| compound | space group | case | experiment | theory | remark | maximum zone-center phonon frequency (no LO-TO splitting) [1/cm] |
|---|---|---|---|---|---|---|
| trigonal Ti3Mo3C2O4 | P-3m1 | - | - | PET-OMAD-S (machine-learned potential) | without LO-TO splitting | 688 |
| tetragonal LiMg6GaO8 | P4/mmm | +2% uniaxial strain along [110] | - | PBE | without LO-TO splitting | 646 |
| trigonal Cu2InGaO4 | P-3m1 | +1% uniaxial strain along [0001] | - | MACE-MPA-0+D3(BJ) (machine-learned potential) | without LO-TO splitting | 661 |
| hexagonal carbon dioxide | P6322 | - | CO2 (alpha-CO2 (cubic), Pa-3): highest zone-centre phonon = 2344 cm⁻¹ (film, 65 K, infrared transmission spectroscopy) | PBE | without LO-TO splitting | 1307 |
| SrAl2ZrO6 | R32 | - | - | rigid-ion Morse (force field) | without LO-TO splitting | 903 |
| RbPbBr3 | Pm-3m | on the lattice of RbCdBr3 | - | r²SCAN | without LO-TO splitting | 195 |
| L10 NiZn | - | +3% biaxial strain in the (001) plane | - | PBEsol | without LO-TO splitting | 273 |
| orthorhombic Mg6CdZnS8 | Cmmm | - | - | LDA | without LO-TO splitting | 343 |
| hexagonal gallium mononitride | P63/mmc | - | GaN (F-43m): highest zone-centre phonon = 552 cm⁻¹ | rev-vdW-DF2 | without LO-TO splitting | 714 |
| rhombohedral Ti2CSi | R-3m | - | - | PET-OMat-S (machine-learned potential) | without LO-TO splitting | 630 |
| Y2BiO2 | I4/mmm | +1.5% biaxial strain in the (001) plane, other dimensions held | - | LDA | without LO-TO splitting | 537 |
| hexagonal YbC6 | P63/mmc | - | highest zone-centre phonon = 1515 cm⁻¹ (stage-1 graphite intercalation compound, 300 K, micro-Raman) | PET-OMat-S (machine-learned potential) | without LO-TO splitting | 1486 |
| L10 PdPt | P4/mmm | - | - | r²SCAN | without LO-TO splitting | 208 |
| rhombohedral Al2NP | R-3m | - | - | MACE-MPA-0 (machine-learned potential) | without LO-TO splitting | 341 |
| rhombohedral CeZr | R-3m | - | - | PET-OMat-S (machine-learned potential) | without LO-TO splitting | 122 |
| tetragonal RbH8InN4 | P4/n | - | - | SevenNet-l3i5+D3(BJ) (machine-learned potential) | without LO-TO splitting | 3479 |
| rhombohedral Cd2PI | R3m | -1.5% biaxial strain in the (0001) plane, other dimensions held | - | PBE+D3(BJ) | without LO-TO splitting | 309 |
| rhombohedral Ag6SiMoO8 | R3 | - | - | PBE | without LO-TO splitting | 854 |
| α-PtO2 | P-3m1 | +3.6% biaxial strain in the (0001) plane, other dimensions held | unstrained PtO2 (α, P-3m1): highest zone-centre phonon = 560 cm⁻¹ (Eg, highest of Raman-active modes only, Raman scattering) | LDA | without LO-TO splitting | 535 |
| cubic Mo6SiAs | Pm-3 | - | - | MACE-MPA-0 (machine-learned potential) | without LO-TO splitting | 287 |
| hcp Al | P63/mmc | +1% biaxial strain in the (0001) plane | - | r²SCAN | without LO-TO splitting | 336 |
| Fe3Si | Fm-3m | on the lattice of Fe3Al | - | PBEsol | without LO-TO splitting | 304 |
| zinc-blende AlP | F-43m | +0.75% biaxial strain in the (001) plane | unstrained AlP (F-43m): zone-centre TO phonon = 54.6 meV (300 K) | PBE | without LO-TO splitting | 425 |
| trigonal Hg2STe | P3m1 | - | - | Stillinger-Weber (force field) | without LO-TO splitting | 329 |